Calculated properties

| Crystal | Space group | System | Method | Remark | Result | measured |
|---|---|---|---|---|---|---|
| ZrVC2 | R-3m | (11-20) surface, 9.3 Å film | DFT (LDA) | - | density of states within about 0.2 eV of the Fermi level 0.489 states/eV per atom | - |
| CeZrO2S2 | R3m | - | SevenNet-l3i5+D3(BJ) (machine-learned potential) | - | energy of formation -2.52 eV/atom | - |
| HfTiN2 | C2/m | - | DFT (LDA) | doubtful: it includes the strain energy of another functional's geometry | energy of formation -2.39 eV/atom | - |
| ordered InTe0.5Se0.5 | R3m | two-dimensional crystal, 2 ML | PBE+D4 | doubtful | electron affinity 4.27 eV | - |
| CoNiIn2 | P4/mmm | - | DFT-r2SCAN | - | density of states within about 0.2 eV of the Fermi level 0.424 states/eV per atom; mean Fermi velocity 6.119 10⁵ m/s; spin polarisation near the Fermi level -19.93 %; largest spin moment on one atom 1.196 μB | - |
| Pb4SnS5 | Immm | - | DFT-r2SCAN | - | energy of formation -0.62 eV/atom | - |
| Cu2InGaO4 | P-3m1 | - | DFT-PBEsol | doubtful | hole mass (harmonic mean over directions) 2.886 m_e | - |
| corundum-type In2O3 | - | (0001) surface plane, slab thickness = 9.7 Å | DFT-r2SCAN | doubtful: it includes the strain energy of another functional's geometry | surface energy 1.36 J/m2 | - |
| CdHgTe2 | R3m | Li substituting for Hg, 1 in 7 | LAK | doubtful: it includes the strain energy of another functional's geometry | substitution energy -1.16 eV | - |
| HfTiNb4Mn2P4 | Pm | - | MACE-MPA-0 (machine-learned potential) | - | energy of formation -0.83 eV/atom | - |
| fluorite-type PbF2 | - | (111) surface plane, slab thickness = 3.5 Å | PW91 | - | calculated smallest direct gap 4.339 eV | bulk PbF2 (cubic, Fm-3m): band gap 5.0 eV |
| zinc-blende SiGe | F-43m | (110) surface, 7.9 Å film, hydrogen-capped | PW91 | - | electron affinity 3.39 eV | - |
| HfZrTiN3 | Imm2 | (010) surface, 9.0 Å film | DFT-r2SCAN | - | work function 2.16 eV | - |
| rock-salt PbS | - | - | DFT-r2SCAN | - | volume 26.7 Å³/atom | volume 25.98 Å³/atom (200 K, diffraction) |
| rhombohedral graphite (C) | R-3m | Vac_C^{0} defect, calculated in a cell of 32 atoms | rev-vdW-DF2 | doubtful: the moment doesn't fit the electron count, so bands are partly filled on this k-mesh | net spin moment of the cell 0.791 μB; largest spin moment on one atom 0.126 μB | - |
| Ti3Al | P6_3/mmc | (0001) surface plane, slab thickness = 9.2 Å | WC | doubtful: it includes the strain energy of another functional's geometry | surface energy 2.14 J/m2 | - |